Compound	Space group	Method	Result	lab value
Hf2Cr2C3	C2/m	DFT-r2SCAN	site magnetic moment (max.) 1.23 μB; net magnetization 0.00 T; magnitude of the spin polarization at the Fermi level 0.00 %; min(E_non-FM) − EFM -30 meV per magnetic atom	-
BaNiF4	Cmc2_1	r2SCAN+U	site magnetic moment (max.) 1.73 μB; net magnetization 0.00 T; min(E_non-FM) − EFM -30 meV per magnetic atom	ordered moment 1.96 μB (for Ni, 4.2 K, powder neutron diffraction)